First-principles data

Calculations on MnMo2O7 (P-6m2) with r2SCAN meta-GGA yield a max. atomic moment of 4.16 μ_B, a μ_0M_s of 0.00 T and a magnetic energy difference ΔE = E_other − EFM (lowest-energy other order) of -4.2 meV per magnetic atom. With DFT (PBE), we obtain for Ti4Fe2Ge3 (Amm2) a max. atomic moment of 1.67 μ_B, a μ_0M_s of 0.00 T, a magnitude of the spin polarisation P at the Fermi energy of 0.0 % and a magnetic energy difference ΔE = E_other − EFM (lowest-energy other order) of -15 meV per magnetic atom. With r2SCAN meta-GGA, we obtain for LiOs₂O₆ (P4₂/mnm) a max. atomic moment of 0.41 μ_B, a μ_0M_s of 0.00 T, a magnitude of the spin polarisation P at the Fermi energy of 0.0 % and a magnetic energy difference ΔE = E_other − EFM (lowest-energy other order) of -7.4 meV per magnetic atom. Calculations on copper(II) hydroxyfluoride (Pc) with r²SCAN+rVV10 yield a max. atomic moment of 0.67 μ_B, a μ_0M_s of 0.00 T and a magnetic energy difference ΔE = E_other − EFM (lowest-energy other order) of -36.9 meV per magnetic atom. Calculations on CsNiCrBr₆ (F-43m) with DFT (PBE) yield a max. atomic moment of 3.03 μ_B, a μ_0M_s of 0.21 T, a magnitude of the spin polarisation P at the Fermi energy of 66 % and a magnetic energy difference ΔE = E_other − EFM (lowest-energy other order) of 35 meV per magnetic atom. With r2SCAN meta-GGA, we obtain for monoclinic perovskite bismuth manganese trioxide (C2/c) a max. atomic moment of 3.80 μ_B, a μ_0M_s of 0.76 T, a magnitude of the spin polarisation P at the Fermi energy of 100 % and a magnetic energy difference ΔE = E_other − EFM (lowest-energy other order) of 50 meV per magnetic atom. Experiment gives it a saturation moment per atom of 0.72 μB (monoclinic distorted perovskite, ceramic, 5 K, magnetometry). Experiment gives BiMnO3 (monoclinic perovskite, C2) an ordered moment of 3.2 μB (for Mn, 20 K, neutron powder diffraction). Calculations on LiFeSi₂O₆ (P2₁) with r²SCAN+U yield a max. atomic moment of 3.80 μ_B, a μ_0M_s of 0.00 T and a magnetic energy difference ΔE = E_other − EFM (lowest-energy other order) of -83 meV per magnetic atom. With DFT (PBE), we obtain for GdZnGa (P-6m2) a max. atomic moment of 7.10 μ_B, a μ_0M_s of 1.38 T, a magnitude of the spin polarisation P at the Fermi energy of 9 % and a magnetic energy difference ΔE = E_other − EFM (lowest-energy other order) of 21 meV per magnetic atom. Calculations on MnUF₆ (R-3) with r2SCAN meta-GGA yield a max. atomic moment of 4.21 μ_B. Calculations on elpasolite K₂NaCrF₆ with r²SCAN+rVV10 yield a max. atomic moment of 2.38 μ_B, a μ_0M_s of 0.00 T and a magnetic energy difference ΔE = E_other − EFM (lowest-energy other order) of 0.0 meV per magnetic atom. Calculations on FeO3 (Pm-3m) with r²SCAN+U yield a max. atomic moment of 2.90 μ_B, a μ_0M_s of 1.26 T, a magnitude of the spin polarisation P at the Fermi energy of 77 % and a magnetic energy difference ΔE = E_other − EFM (lowest-energy other order) of 225 meV per magnetic atom. Calculations on tetragonal cupric chromite (I4₁/amd) with r²SCAN+rVV10 yield a max. atomic moment of 2.29 μ_B, a μ_0M_s of 0.00 T and a magnetic energy difference ΔE = E_other − EFM (lowest-energy other order) of -5 meV per magnetic atom. Experiment gives it an ordered moment of 2.61 μB (for Cr, the total of its ferrimagnetic and antiferromagnetic components, at 2 K, by neutron diffraction, on a powder) and a saturation moment per atom of 0.071 μB (tetragonally distorted normal spinel, approximate value). With DFT (PBE), we obtain for GdCd₄O(BO₃)₃ (Cm) a max. atomic moment of 6.78 μ_B, a μ_0M_s of 0.00 T and a magnetic energy difference ΔE = E_other − EFM (lowest-energy other order) of -3 meV per magnetic atom. Calculations on CeNi₃B₂ (P6/mmm) with r2SCAN meta-GGA yield a max. atomic moment of 0.82 μ_B, a μ_0M_s of 0.22 T and a magnitude of the spin polarisation P at the Fermi energy of 3 %. With r2SCAN meta-GGA, we obtain for Gd₂ScH₃S₃ (P-6m2) a max. atomic moment of 6.81 μ_B, a μ_0M_s of 0.00 T and a magnetic energy difference ΔE = E_other − EFM (lowest-energy other order) of -3 meV per magnetic atom. Calculations on Mo₇(PO₄)₂(P₂O₇)₅ (C2/m) with r²SCAN+U (remark: the magnetic order is undecided) yield a max. atomic moment of 1.78 μ_B, a μ_0M_s of 0.08 T and a magnitude of the spin polarisation P at the Fermi energy of 51 %. With r²SCAN+U, we obtain for CrWF₆ (Fm-3m) a max. atomic moment of 2.36 μ_B, a μ_0M_s of 0.00 T and a magnetic energy difference ΔE = E_other − EFM (lowest-energy other order) of -102 meV per magnetic atom. Calculations on UPdSb2 (P4/nmm) with r2SCAN meta-GGA yield a max. atomic moment of 2.47 μ_B, a μ_0M_s of 0.00 T, a magnitude of the spin polarisation P at the Fermi energy of 0.0 % and a magnetic energy difference ΔE = E_other − EFM (lowest-energy other order) of -49 meV per magnetic atom. Calculations on monoclinic divanadium trioxide with r²SCAN+U+rVV10 yield a max. atomic moment of 1.47 μ_B, a μ_0M_s of 0.00 T and a magnetic energy difference ΔE = E_other − EFM (lowest-energy other order) of -6 meV per magnetic atom. Measurements on V2O3 (C2/c) find an ordered moment of 1.2 μB (for V, neutron diffraction). Calculations on Li₃Mn₃BiAs₂ (P-62m) with r2SCAN meta-GGA yield a max. atomic moment of 4.03 μ_B, a μ_0M_s of 0.00 T and a magnetic energy difference ΔE = E_other − EFM (lowest-energy other order) of -213 meV per magnetic atom. With r2SCAN meta-GGA, we obtain for Li2PbOs2O7 (I4/mmm) a max. atomic moment of 1.02 μ_B, a μ_0M_s of 0.00 T and a magnetic energy difference ΔE = E_other − EFM (lowest-energy other order) of -288 meV per magnetic atom. With r²SCAN+rVV10, we obtain for Co(OH)2 (Cmc21) a max. atomic moment of 2.52 μ_B, a μ_0M_s of 0.00 T and a magnetic energy difference ΔE = E_other − EFM (lowest-energy other order) of -18 meV per magnetic atom. Calculations on TiMnCo₂Sb₂ (I-42d) with DFT (PBE) yield a max. atomic moment of 3.30 μ_B, a μ_0M_s of 0.35 T, a magnitude of the spin polarisation P at the Fermi energy of 100 % and a magnetic energy difference ΔE = E_other − EFM (lowest-energy other order) of 62 meV per magnetic atom. Calculations on cubic perovskite RbUO₃ with r2SCAN meta-GGA yield a max. atomic moment of 0.93 μ_B, a μ_0M_s of 0.00 T and a magnetic energy difference ΔE = E_other − EFM (lowest-energy other order) of -15 meV per magnetic atom. Measurements on it find an ordered moment of 0.2 μB (for U, roughly, at a low temperature, by neutron diffraction, on a powder).